DFT results

CrCoCuPb (space group F4̄3m) / MACE-MPA-0 (machine-learned potential) (remark: without LO-TO splitting) / highest zone-center phonon frequency: 174 cm-1
Co₂Ni₂SiGe (space group Pm) / PET-OMat-S (machine-learned potential) / volume: 11.3 Å³/atom
Re₄S₅Se₃ (space group Pm), (001)-plane biaxial strain: -3% / PBE+D3(BJ) / lattice constant a: 5.577 Å / lattice constant b: 2.961 Å / lattice constant c: 12.80 Å / density: 8.974 g/cm³ / mean distance to the nearest neighbour: 2.411 Å / shortest distance from Re to its first shell of neighbours: 2.363 Å
MnCo₂Pd₅ (space group Pm) / MACE-MPA-0 (machine-learned potential) / formation energy: -0.04 eV/atom
B2NP (space group P-6m2) / DFT-LDA / lowest optical phonon at the zone centre (negative if imaginary): -210.7 cm⁻¹
Ga₄TeSe₃ (space group P3m1), uniaxial strain ∥ [112̄0]: +2.4%, transverse dimensions constant / PBE+D3(BJ) / mean electron effective mass: 0.07 m_e
perovskite-type RbNbO3 (space group Amm2) / DFT (PBEsol) / density: 5.595 g/cm³ / mean distance to the nearest neighbour: 2.081 Å / lattice constant a: 3.984 Å / lattice constant b: 5.794 Å / lattice constant c: 5.821 Å / mean distance from the Rb site to its 11 nearest neighbours: 2.864 Å; vs experiment: a = 3.994, b = 5.822, c = 5.865 Å (orthorhombic perovskite, single crystal, 293 K, single-crystal XRD, on the paper's own axes)
FeCl₃, isolated sheet / HSE03 / ionization energy: 8.55 eV
A15 Cr₃Ge, uniaxial [110] strain of -2% / r2SCAN meta-GGA / volume: 11.6 Å³/atom
LaRu2As2 (space group I4/mmm) / WC+SOC / density of states within about 0.2 eV of the Fermi level: 0.544 states/eV per atom
CaHgP (space group P6̄2m) / DFT (PBEsol) / density of states within about 0.2 eV of the Fermi level: 0.382 states/eV per atom
CdI₂, isolated sheet / DFT (PBE) / lowest optical phonon at the zone centre (negative if imaginary): 45.33 cm⁻¹
TaHfSe₄ (space group P2/m) / DFT-LDA / formation energy: -1.06 eV/atom
HgZnSeTe (space group R3m), at the lattice parameters of CdZnSeTe / DFT (PBE) (remark: without LO-TO splitting) / highest zone-center phonon frequency: 165 cm-1
TaW₃S₆Te₂ (space group P6̄m2), (0001)-plane biaxial strain: +1.5% / PBE+D3(BJ) / lattice constant a: 3.311 Å / lattice constant c: 24.90 Å / density: 8.291 g/cm³ / mean distance to the nearest neighbour: 2.514 Å / shortest distance from S to its first shell of neighbours: 2.443 Å / longest distance from S to its first shell of neighbours: 2.470 Å
WMoTe₄, isolated sheet / r2SCAN+SOC / lowest optical phonon at the zone centre (negative if imaginary): 73.98 cm⁻¹
4H-SiC (space group P6₃mc), ε_biax = +2.25% in the (0001) plane, all other strains zero / vdW-DF-C09 / energy relative to the unstrained cell: 19.03 meV/atom / mean in-plane stress, positive in tension: 12.14 GPa
MgPbO₃ (space group Pm3̄m) / DFT (PBEsol) (remark: doubtful) / density of states within about 0.2 eV of the Fermi level: 0.066 states/eV per atom
Sn8SSe7 (space group Pm) / rev-vdW-DF2 / volume: 26.9 Å³/atom
La₂Ga₂P₂SbAs (space group Pmm2) / DFT (PBE) / density of states within about 0.2 eV of the Fermi level: 0.244 states/eV per atom
NaSbF6 (space group Fm-3m) / GLLB-SC (remark: doubtful: the pseudopotential, basis or grid may have caused an error) / mean electron effective mass: 2.52 m_e
Cu₃TaSe₄ (space group P4̄3m) / DFT (PBE) (remark: without LO-TO splitting) / highest zone-center phonon frequency: 270 cm-1
Sr₂FeNiO₆ (space group P4/mmm) / AM05 (remark: doubtful) / net magnetic moment: 0.43 μB/atom; vs experiment: SrFe0.5Ni0.5O3 (alloy, Pm-3m): saturation moment per atom 0.36 μB (5 K, SQUID magnetometry)
Si₄Ge₃Sn (space group Pm), (001)-plane biaxial strain: +2% / PET-OMat-S (machine-learned potential) / volume: 24.0 Å³/atom